crystal	space group	case	theory	remark	calculated energy gap [eV]	measured
tetragonal Ge1 K2 Mg1 S4	No. 121	(100) face, 11.4 Å film	mBEEF	-	3.48	-
monoclinic barium silver antimonide (BaAg3Sb2)	No. 12	(110) face, 13.2 Å film	HISS	-	0.00	-
monoclinic zinc mercury bismuth iodide (ZnHg2BiI3)	No. 6	-	HSE06	-	0.22	-
Ga4N3As	Cm	(010) surface, 6.7 Å film	LDA	-	0.96	-
trigonal F2 O6 P2 Zr1	No. 164	two-dimensional crystal, 2 layers	vdW-DF2	-	3.87	-
monoclinic intermetallic Ta5Mo	No. 12	(100) face, 9.8 Å film	HSE06	-	0.00	-
Sr2RuH6	Fm-3m	(110) surface, 8.0 Å film	TM	-	1.74	-
tetragonal Cl4 Cs2 O2 Os1	No. 139	(100) face, 14.4 Å film	HSE06	-	3.19	-
monoclinic yttrium scandium germanide (YScGe4)	No. 13	-	r2SCAN	-	0.00	-
rock-salt InSe	No. 225	(001) face, 14.5 Å film	HSE06	-	0.00	bulk InSe (phase not stated): band gap = 1.2 eV
tetragonal tantalum molybdenum nitride (TaMoN)	No. 129	-	PBEsol	-	0.00	-
intermetallic Mg4IrCu2	-	slab cut parallel to the (0001) plane, about 14 Å thick (on the ordered crystal's own axes), with In for the outermost Mg	HSE06	-	0.00	-
monoclinic strontium indium iodide (SrIn2I4)	No. 12	(110) face, 13.3 Å film	r2SCAN+D4	-	2.83	-
monoclinic Ag3 O8 P2 Sc1	No. 12	-	r2SCAN	-	2.10	-
double perovskite Ca2FeOsO6	-	(010) face, 5.5 Å film	HSE06	doubtful	2.17	bulk Ca2FeOsO6 (P21/c): band gap = 1.2 eV
MnP-type VS	-	(110) face, 8.3 Å film	HSE06	-	0.00	-
orthorhombic intermetallic Nb6Ta3Mo2Ti	No. 71	-	rMS-RPBEl	-	0.00	-
tetragonal intermetallic Mg3Zr4	No. 139	-	HSEsol	-	0.00	-
monoclinic Ag2 S1 Se2	No. 12	-	PBEsol	-	0.00	-
tetragonal intermetallic TiV3	No. 129	(100) face, 4.5 Å film	HSE06	-	0.00	-
tetragonal cesium rhodium oxide (Cs4RhO4)	No. 87	(100) face, 17.2 Å film	HSE06	not the ground state	1.83	-
orthorhombic barium ytterbium nickel oxide (BaYb2NiO5)	No. 71	-	r2SCAN	-	0.00	-
monoclinic Au2 In1 O4 Sb1	No. 10	-	PBEsol	-	0.92	-
double perovskite MgLa2PtO6	-	(010) face, 11.3 Å film	HSE06	-	2.04	-